Simulation summary

## ordered ErTe0.5S0.5 in R3m, (01-12) surface
DFT (r2SCAN) results
remark: on the Er side of (01−12), next to Er
energy of H2's fragments side by side in r2SCAN: -1.83 eV

## KAg3Te2 in C2/m
hybrid DFT (HSE06) results
calculated least direct gap: 0.99 eV
calculated band gap with spin-orbit coupling: 0.80 eV

## Sc6TeO12 in R-3
hybrid DFT (HSE06) results
least vertical distance from the electrons' band to the next, near its edge, in HSE06, up to 5 eV: 0.93 eV

## cubic ZnSe
r²SCAN+rVV10 results
volume: 22 Å³ per atom
measured: volume = 22.55 Å³/atom (diffraction)

## Sc5GeS4 in I4/m
r²SCAN+rVV10 results
remark: 97% if the elements aren't told apart
share of the equilibrium shape on its main form of face: 63 %

## cubic Zn2Ti3O8
G0W0 from r²SCAN, before the exciton results
calculated band gap by G0W0, before the exciton: 4.71 eV

## HoNi2Al5 in Immm, fluorine at an interstitial site (F_{i})
DFT (r2SCAN) results
remark: 4f moments left out
binding energy of one added F atom: 3.25 eV
volume that one added F atom takes up: 9.8 Å³
change of the cell's net moment with one F atom added: 0.00 μB

## Ca2NdSbO6 in P2_1/c
DFT (r2SCAN) results
remark: 4f moments left out
net moment: 0.0 μB per atom

## SrAl2O4 in P2_1
G0W0 from r²SCAN results
calculated band gap by G0W0: 7.39 eV
measured: band gap = 6.5 eV

## HfCd8Sn3Ge4P16 in I-4
r²SCANh results
calculated band gap with spin-orbit coupling: 1.78 eV
density: 4.83 g/cm³
energy above competing phases: 44 meV/atom

## Heusler Co2NbAl, double counting: fixed, kelvin: 600
r²SCAN+DMFT at 600 K with a fixed double counting results
magnetic ions' share of the states at the poorer edge of the gap by DMFT, taken as 0 if there is no gap or a wide band sets it: 0.00 %

## AgHgAsS3 in Cc
evGW0 from r²SCAN results
least direct gap by evGW0: 2.40 eV
measured: band gap = 1.9 eV (powder)

## Cd5Te4Se in P3m1, neutral Cd vacancy
r²SCAN+rVV10 results
change of the net moment by a vacancy: 0.00 μB

## Zr2Nb2C3 in C2/m
DFT (r2SCAN) results
volume: 14 Å³ per atom

## Zr3IrN in Cmcm, neutral nitrogen monovacancy (V_{N}), N-rich growth conditions
DFT (r2SCAN) results
defect formation energy: 4.3 eV

## Bi4P3Te in Pm
r²SCAN+rVV10 results
energy of formation: 0.1 eV per atom

## LuV2O6 in P-1
r²SCAN+U results
shear modulus: 68 GPa
Young's modulus: 168 GPa

## Sr6CdSn(BO3)6 in R-3
DFT (r2SCAN) results
volume: 12 Å³ per atom

## Mg2CdZn2Te5 in I-4m2
r²SCAN+rVV10 results
density: 4.91 g/cm³
energy above competing phases: 15 meV/atom
cohesive energy: 2.80 eV/atom

## HfNiRh2 in P4/mmm
DFT (r2SCAN) results
largest atomic moment: 0.64 μB
magnetisation: 0.20 T
size of the spin polarisation at Fermi level: 1 %
lead of parallel spins over the best other order: 19 meV per magnetic atom

## TbAl3 in R-3m
DFT (r2SCAN) results
energy of formation: -0.5 eV per atom

## CuIn2PSe2 in I-4m2
DFT (r2SCAN) results
calculated band gap: 0.1 eV

## orthorhombic BaGe2
DFT (r2SCAN) results
shear modulus: 19 GPa
Young's modulus: 48 GPa

## Y4ThPd15 in P4/mmm, (115) surface
DFT (r2SCAN) results
surface energy: 1.5 J/m²